Computed values

LDA gives O [P4₂/mnm] (at 4.5 gigapascals) a calculated band gap of 0.00 eV.
HSE06+D3 predicts that AlGaS2 [Cm] has a calculated density of 3.016 g/cm^3, an average nearest-neighbor distance of 2.299 Å, a unit-cell parameter a of 6.201 Å, a lattice parameter b of 10.74 Å, a length of lattice vector c of 8.240 Å and an interaxial angle β in the conventional cell of 104.5 deg.
MS-B86bl predicts that PuSe₂ [P4/nmm] (remark: doubtful: it includes the strain energy of another functional's geometry) has an enthalpy of formation of -1.30 eV per atom.
WC predicts that YSc₂GaC [P4/mmm] (using the YSc₂AlC cell parameters) has a density of states within about 0.2 eV of the Fermi energy of 0.263 states/eV per atom.
GW (G0W0@r²SCAN) gives RuO₄ [C2/c] (at 2 gigapascals) a calculated Eg (direct) of 5.145 eV.
LDA predicts that Pt₅CuP [P4/mmm] (uniaxial [100] strain of +2.4%, laterally clamped) has a density of states within about 0.2 eV of the Fermi energy of 0.797 states/eV per atom, an energy difference ΔE with respect to the unstrained lattice of 8.240 meV/atom and a σ (uniaxial, tension positive) of 7.714 GPa.
HSE06+D3 predicts that bcc Ar [Im3̄m] has a calculated band gap of 10.16 eV. In experiments on Ar (Fm-3m), the band gap is 14.15 eV.
r2SCAN gives ScHfNO2 [I212121] (+1% biaxial strain in the (001) plane) a me* of 0.69 mₑ.
PBEsol gives In4Al3PAs6 [R3m] an enthalpy of formation of -0.28 eV per atom.
r²SCAN+D3(BJ)-ATM gives C₄H₁₀N₂O₄ [Pccn] (biaxial ε∥ = -2%, (010) plane) a cell volume per atom of 8.2 A^3/atom. In experiments on unstrained C4H10N2O4 (Pccn), the volume is 8.60 Å³/atom (293 K, diffraction).
rVV10 predicts that GeWS₂Se₂ [C2/m] has a lowest Γ-point phonon frequency excluding acoustic modes (imaginary reported as negative) of -86.11 cm⁻¹.
r²SCAN+D3(BJ) predicts that W₂MoSe₆ [P6̄m2] has a calculated band gap of 1.12 eV.
PBEsol+U predicts that Li2MoSe4 [Fd-3m] (remark: without LO-TO splitting) has a highest optical phonon frequency at Γ of 338 cm⁻¹.
optB86b-vdW predicts that CrBr₂ [C2/m] has a magnetization M of 0.00 μB/atom.
PBEsol predicts that Ga₃B₃As₄P₂ [P3m1] has a cell volume per atom of 17.2 A^3/atom.
PBEsol gives Nb₃Co₂NiSi₃ [P3m1] (-1% [0001] uniaxial strain) a density of states within about 0.2 eV of the Fermi energy of 0.533 states/eV per atom, an energy difference ΔE with respect to the unstrained lattice of 0.943 meV/atom and a σ (uniaxial, tension positive) of -1.623 GPa.